Calculated properties

| Formula | Symmetry | System | Theory | Remark | Calculated band gap [eV] | lab value |
|---|---|---|---|---|---|---|
| PbCdTe$_2$ | No. 187 | - | DFT-HSE06 | - | 0.0 | - |
| Ti6BSi2 | P-62m | +4.5% shear strain between [1-100] and [0001] | DFT-r2SCAN | - | 0.0 | - |
| ordered Hf$_{0.5}$Zr$_{0.25}$Ti$_{0.25}$O$_2$ | No. 25 | - | HSEsol | - | 3.8 | - |
| cubic SrHfO3 | Pm-3m | - | GW (G₀W₀@PBE) | - | 5.5 | band gap 6.1 eV (cubic perovskite) |
| Au$_7$Ag$_3$Sn$_2$Bi$_3$ | No. 156 | 4.5 GPa | TPSS | - | 0.0 | - |
| TiPdGe | No. 189 | -2% [11-20] uniaxial strain | DFT-PBEsol | - | 0.0 | - |
| Lu$_2$CH$_2$ | No. 119 | - | WC | - | 0.6 | - |
| ScBN$_2$ | No. 146 | - | PBE+D3(BJ) | - | 0.6 | - |
| TaNbO5 | P21/m | - | DFT-PBEsol | - | 2.1 | - |
| FePSe$_3$ | No. 148 | -3.6% equibiaxial strain in (0001) | PBE+D3(BJ) | doubtful: the gap is so narrow that the bands may be crossed or inverted | 0.1 | unstrained FePSe3 (rhombohedral, R-3): optical gap 1.3 eV |
| AlAgSTe | No. 25 | - | AM05 | doubtful: the gap is so narrow that the bands may be crossed or inverted | 0.1 | - |
| ordered WS$_{0.25}$Se$_{1.75}$ | No. 8 | - | GFN1-xTB (tight binding) | - | 1.4 | - |
| In4Al2P3As3 | Pmm2 | -3% biaxial strain in the (001) plane, other dimensions held | HSE06@PBE | - | 1.7 | - |
| MgCdZnTe$_3$ | No. 156 | - | GW (G₀W₀@PBE) | - | 1.7 | - |
| Mo | No. 229 | 10 GPa | DFT-PBEsol | - | 0.0 | Mo (Im-3m) at ambient pressure: band gap 0 eV (a metal, no gap) |
| ordered Sn$_{0.25}$Si$_{0.75}$ | No. 156 | constrained to the GeSi$_3$ lattice | DFT-PBEsol | - | 0.0 | - |
| CrMo$_3$O$_{12}$ | No. 6 | -1% [010] uniaxial strain | rVV10 | - | 1.1 | - |
| La3AlO6 | P3m1 | - | PBE0@PBE | - | 4.7 | - |
| V2N | P-3m1 | on the lattice of Ta2N | DFT-PBE | - | 0.0 | - |
| ordered InSe$_{0.5}$S$_{0.5}$ | No. 187 | - | GW (G₀W₀@PBE) | doubtful: differences from other cells or methods may come from unequal k-meshes, smearings or other settings | 1.1 | - |
| LaLuY2O6 | P3m1 | -2.25% biaxial strain in the (0001) plane | HSE06@PBE | - | 5.9 | - |
| ordered Mn$_2$In$_{0.5}$Al$_{0.5}$B$_2$ | No. 65 | +2.25% [001]/[100] shear strain | DFT-r2SCAN | - | 0.0 | - |
| SmBCO (SmBCO) | - | - | DFT-HSE06 | - | 0.0 | - |
| BaTiO$_3$ | No. 63 | 4 GPa | HSEsol | - | 3.3 | BaTiO3 (tetragonal, P4mm) at ambient pressure: band gap 3.26 eV (298 K) |
| LiNbS$_3$ | No. 161 | (0001) biaxial strain, ε$_∥$ = -4.5%, ε$_⊥$ = 0 | PBE0@PBE | - | 2.1 | - |
| W$_2$MoSi$_6$ | No. 21 | -3.6% equibiaxial strain in (010) | DFT-PBE | - | 0.0 | - |
| wurtzite GaAs | P63mc | - | DFT-PBEsol | - | 0.4 | GaAs (zincblende, F-43m): band gap 1.4 eV |
| BiF$_5$ | No. 87 | - | HSE06@PBE | - | 3.9 | - |
| ordered PbS$_{0.5}$Te$_{0.5}$ | No. 12 | -1.5% [001] uniaxial strain | WC | - | 0.3 | - |
| AlGa$_5$N$_6$ | No. 8 | - | DFT-PBEsol | - | 2.2 | - |
| In$_3$Ga$_2$AlP$_6$ | No. 8 | constrained to the In$_3$Ga$_2$AlAs$_6$ lattice | HSEsol | - | 0.9 | - |
| Ba$_3$SnS$_4$ | No. 221 | - | B3LYP | - | 2.1 | - |